Calculations on Ta (space group Im-3m, #229) with HSE yield a computed band gap of 0.00 eV. As measured, Ta (Im-3m) has a band gap of 0 eV (a metal, no gap). With WC, we obtain for Rb3AuI2 (space group I4/mmm, #139) (remark: doubtful) a hole effective mass mh* harmonically averaged over directions of 1.940 m0. Calculations on the (11-20) facet of Pt2NiAg (space group R-3m, #166) (5.5 Å film) with HISS (remark: doubtful: it includes the strain energy of another functional's geometry) yield an E_surf of 1.72 J/m². With r²SCAN, we obtain for La2AlSi (space group Pmc21) a N(E) within ~0.4 eV of EF of 0.831 states/eV per atom. With WC, we obtain for Hf3Zr3CoIn2 (space group P-62m, #189) (remark: doubtful: it includes the strain energy of another functional's geometry) an enthalpy of formation of -0.24 eV/atom. With rev-vdW-DF2, we obtain for a neutral Zr-on-Si antisite (site 4 of 4) in Zr3NbSi4C8 (space group Pm) (32-atom cell, from the pure elements) (remark: doubtful: it includes the strain energy of another functional's geometry) a ΔEf of 0.12 eV. With r2SCAN+rVV10, we obtain for Pd substituting for Mo in 2H-MoS2 (space group P63/mmc) (1 in 18) a substitution energy of 5.11 eV. With GGA-PBEsol, we obtain for In2AlPAs2 (space group I-4m2, #119) a vt (polycrystal) of 2.606 km/s and a Debye temperature from elastic wave velocities of 294.3 K. With r²SCAN, we obtain for the (11-20) surface of RbMnVCl6 (space group P312) (12.6 Å film) an EA of 5.68 eV. Calculations on rosiaite-type CaSb2O6 with mTASK yield a computed band gap of 4.97 eV. As measured, it has a band gap of 3.6 eV (layered structure). With HSE, we obtain for the (11-20) facet of HgGa4P4Se (space group R3m, #160) (5.8 Å film) a computed band gap of 1.33 eV. Calculations on In substituting for Sr (site 2 of 2) in alpha-SrSiO3 (space group C2/c) (1 in 6) with vdW-DF-C09 yield a net spin magnetization integrated over the cell of 1 μ_B and a maximum atom-resolved spin moment of 0.538 μ_B. Calculations on the (100) facet of Sr4Au2N (space group I4/mmm, #139) (7.6 Å film) with GGA-PBEsol yield an average distance from each atom to its closest neighbor of 2.685 Å, a z_max − z_min of the slab's atomic positions of 5.597 Å and a min. internuclear distance of 2.494 Å. Calculations on the (0001) surface of Mn2Ga2Si (space group P-3m1) (10.0 Å film) with vdW-DF-cx yield a N(E) within ~0.2 eV of EF of 0.598 states/eV per atom, a spin polarization near EF of -29.20 % and a maximum atom-resolved spin moment of 3.084 μ_B. With HSE, we obtain for the (101) facet of Ba5Zn4Ga (space group P4/mmm, #123) (11.7 Å film) (remark: doubtful: it includes the strain energy of another functional's geometry) an E_surf of 0.58 J/m². Calculations on In2Al5GaTe3SeS4 (space group Cm, #8) with r2SCAN+D3(BJ) (remark: doubtful) yield an average electron effective mass of 0.46 m0.